According to DFT (PBEsol), Ti2SiO6 [#5] (uniaxial strain ε = -2% along [001]) has a lattice constant a of 9.116 Å, a lattice constant b of 5.583 Å, a lattice constant c of 5.817 Å, a density of 2.467 g/cm³, a mean distance to the nearest neighbour of 1.712 Å and a shortest distance from Ti to its first shell of neighbours of 1.801 Å.
According to PBE0@PBE, MgZn5O6 [#115] ([100] axis strained by +1.5%, remaining dimensions unchanged) has a calculated band gap of 3.33 eV.
According to r2SCAN meta-GGA, ordered Hg0.5Zn0.5Te [#156] has a volume of 31.8 Å³/atom.
At the r2SCAN meta-GGA level, hexagonal neodymium sesquioxide shows a largest spin moment on one atom of 2.680 μB. When Nd2O3 (P-3m1) is measured, the ordered moment is 1.87 μB (trigonal A-type, ceramic, for Nd, 0.28 K, neutron powder diffraction).
According to HSE06 hybrid DFT, Hf4Se3S5 [Cm] (Cm order with 58% unlike pairs) has a calculated band gap of 1.20 eV.
At the rigid-ion Morse (force field) level, ordered Mg0.75Zn0.25O [#65] (-1% (001) biaxial strain) shows a lowest optical phonon at the zone centre (negative if imaginary) of 173.4 cm⁻¹.
According to DFT-LDA, MoWO6 [P4/mmm] (+1.5% biaxial strain in the (001) plane) (remark: without LO-TO splitting) has a top optical phonon of 954 cm-1.
According to SevenNet-0 (machine-learned potential), Sn2Si3Ge5 [Imm2] (+1.5% uniaxial strain along [010]) has an energy relative to the unstrained cell of 0.721 meV/atom and a uniaxial stress, positive in tension of 0.642 GPa.